{"compound": "Cu3AsSe4", "space_group": "P-43m", "method": "PBEsol", "bulk modulus K [GPa]": 73}
{"compound": "C₁₀H₆I₆N₂O₂", "space_group": "P1̄", "method": "GW (G0W0 from r2SCAN)", "calculated band gap [eV]": 2.82}
{"compound": "YTaGa", "space_group": "P4/nmm", "method": "HISS", "cell volume per atom [Å³ per atom]": 21.8}
{"compound": "Cu₅Co₃", "space_group": "P4mm", "method": "SevenNet-l3i5 (machine-learned potential)", "frequency of the lowest Γ-point optical mode (negative values denote imaginary frequencies) [cm^-1]": 122.1}
{"compound": "Mg₂GeO₄ (magnesium orthogermanate)", "space_group": "I4̄2d", "system": "+1.5% biaxial strain in the (001) plane", "method": "rigid-ion Morse (force field)", "cell volume per atom [Å³ per atom]": 12.5, "expt.": "unstrained Mg2GeO4 (Fd-3m): volume 10.01 Å³/atom (diffraction)"}
{"compound": "In₆P₃AsSb₂", "space_group": "P3m1", "method": "HSE06", "remark": "doubtful: it includes the strain energy of another functional's geometry", "formation energy from the elements [eV atom⁻¹]": -0.25}
{"compound": "Ni8PdAu3", "space_group": "P-6m2", "method": "LDA", "remark": "doubtful: it includes the strain energy of another functional's geometry", "formation energy from the elements [eV atom⁻¹]": 0.27}
{"compound": "BiTlLiK", "space_group": "R3m", "method": "PET-OMAD-S (machine-learned potential)", "cell volume per atom [Å³ per atom]": 32.3}
{"compound": "Pb₂Zn₂KRb₃", "space_group": "Pm", "system": "-2.25% biaxial strain in the (001) plane, other dimensions held", "method": "CAM-B3LYP", "calculated band gap [eV]": 2.68}
{"compound": "Cr₃Ta₅", "space_group": "P4/mmm", "method": "HISS", "cell volume per atom [Å³ per atom]": 15.5}
{"compound": "Pt₂CoMo", "space_group": "P4/mmm", "method": "LDA", "density of electronic states g(E) within roughly 0.2 eV on either side of the Fermi level [states/eV per atom]": 1.506, "average electron speed at the Fermi level [10⁵ m/s]": 2.521, "electron spin polarization in an energy window around EF [%]": 5.63, "maximum local spin moment [Bohr magnetons]": 0.370}
{"compound": "D022-Ni₃Ti", "method": "OFR2", "density of electronic states g(E) within roughly 0.2 eV on either side of the Fermi level [states/eV per atom]": 0.784, "average electron speed at the Fermi level [10⁵ m/s]": 2.222}
{"compound": "Nb7Ru", "space_group": "Im-3m", "system": "+4.5% uniaxial strain along [001]", "method": "PBEsol", "density of electronic states g(E) within roughly 0.2 eV on either side of the Fermi level [states/eV per atom]": 0.993, "E_strained − E_unstrained [meV per atom]": 22.65, "uniaxial stress (tension positive) [GPa]": 9.626}
{"compound": "hcp lithium metal", "method": "PBEsol", "C33 [GPa]": 31.27, "C44 [GPa]": 4.12, "Poisson's ratio from the Hill-averaged bulk and shear moduli": 0.315, "polycrystalline longitudinal elastic wave velocity vl [km s⁻¹]": 6.109, "expt.": "Li (bcc, Im-3m): Poisson's ratio 0.36, longitudinal speed of sound 6030 m/s (293 K)"}
{"compound": "ZrHf₃O₈", "space_group": "Amm2", "system": "+3% biaxial strain in the (001) plane", "method": "PBEsol", "remark": "without LO-TO splitting", "top zone-centre optical mode [cm^-1]": 631}
{"compound": "skippenite (Bi₂Se₂Te)", "space_group": "R3̄m", "system": "+2.4% uniaxial strain along [0001]", "method": "r2SCAN+D3(BJ)", "cell volume per atom [Å³ per atom]": 31.3, "expt.": "unstrained Bi2Se2Te (R-3m): volume 29.43 Å³/atom (diffraction)"}
{"compound": "Al₅Ag₆Ti", "space_group": "Cmmm", "method": "PBEsol", "cell volume per atom [Å³ per atom]": 16.2}
{"compound": "YSH", "space_group": "P-6m2", "method": "LDA", "cell volume per atom [Å³ per atom]": 14.2}
{"compound": "CrMo₆Ta", "space_group": "C2/m", "system": "C2/m order", "method": "HSE06", "density of electronic states g(E) within roughly 0.4 eV on either side of the Fermi level [states/eV per atom]": 0.396}
{"compound": "PdNiLa₄N₄", "space_group": "Cmmm", "system": "+2.4% biaxial strain in the (001) plane", "method": "PBEsol+DMFT", "maximum dynamically screened moment of a d shell in the paramagnetic state [Bohr magnetons]": 0.000, "maximum instantaneous local moment of a d shell [Bohr magnetons]": 0.767, "quasiparticle mass enhancement": 1.010}
{"compound": "tetragonal calcium titanate", "space_group": "I4/mcm", "system": "+1.5% uniaxial strain along [110], other dimensions held", "method": "CAM-B3LYP", "calculated minimum direct band gap [eV]": 6.856, "expt.": "unstrained CaTiO3 (orthorhombic perovskite, Pnma): smallest direct gap 3.5 eV (Gamma-Gamma, approximate)"}
{"compound": "HfTe", "space_group": "P4/nmm", "system": "+3.6% biaxial strain in the (001) plane, other dimensions held", "method": "LDA (VWN)", "density of electronic states g(E) within roughly 0.2 eV on either side of the Fermi level [states/eV per atom]": 0.689}
{"compound": "Ga₃ZnFe₄", "space_group": "R3̄m", "method": "HISS", "calculated band gap [eV]": 0.00}
{"compound": "SnNiRe", "space_group": "P4̄3m", "system": "at 10 GPa", "method": "r2SCAN", "reflectivity at 589 nm [%]": 55.21, "RI at 589 nm": 3.982, "Im(ñ) at 589 nm": 3.277, "RI at 193 nm": 1.651, "Im(ñ) at 193 nm": 2.525}
{"compound": "MoScN₂", "space_group": "R3̄m", "method": "RPA@r2SCAN", "formation energy from the elements [eV atom⁻¹]": -1.20}
{"compound": "MoIrNi", "space_group": "P21/m", "method": "MACE-MPA-0 (machine-learned potential)", "cell volume per atom [Å³ per atom]": 13.6}
{"compound": "B2 FeCo", "space_group": "Pm3̄m", "system": "+1.6% uniaxial strain along [001]", "method": "HSE12s", "magnetic moment per atom [μB/atom]": 2.50, "expt.": "unstrained FeCo (CuZn type, Pm-3m): saturation moment per atom 2.35 μB (0 K, ordered state)"}
{"compound": "Pd2NiSi2", "space_group": "P3m1", "method": "MACE-MPA-0 (machine-learned potential)", "formation energy from the elements [eV atom⁻¹]": -0.13}
{"compound": "RhMnHfGe", "space_group": "F4̄3m", "method": "HSE06", "Poisson's ratio from the Hill-averaged bulk and shear moduli": 0.274, "polycrystalline longitudinal elastic wave velocity vl [km s⁻¹]": 5.469, "S-wave velocity of the polycrystalline material [km s⁻¹]": 3.050, "θD from the mean sound velocity [K]": 415.4}
{"compound": "AlAuGeSe₄", "space_group": "I4̄", "method": "HSEsol", "calculated minimum direct band gap [eV]": 1.872, "directionally averaged hole effective mass (harmonic mean) [m0]": 0.307}
{"compound": "B₁₃O₂", "space_group": "R3̄m", "method": "LDA", "remark": "doubtful: it includes the strain energy of another functional's geometry", "formation energy from the elements [eV atom⁻¹]": -0.14}
{"compound": "GaCuMn₄C₂", "space_group": "P6̄m2", "method": "PBEsol", "magnetic moment per atom [μB/atom]": 0.98}